{"formula": "rock-salt HfN", "sg": "Fm-3m", "experiment": "volume = 11.53 Å³/atom (diffraction)", "xc": "PBEsol", "atomic volume [A^3/atom]": 11}
{"formula": "NiAgCu2", "sg": "P3m1", "xc": "EAM (force field)", "atomic volume [A^3/atom]": 13}
{"formula": "MoSn2", "sg": "P6222", "xc": "r2SCAN", "atomic volume [A^3/atom]": 19}
{"formula": "InGaSe2", "sg": "R3m", "xc": "PET-OMat-S+D3(BJ) (machine-learned potential)", "atomic volume [A^3/atom]": 27}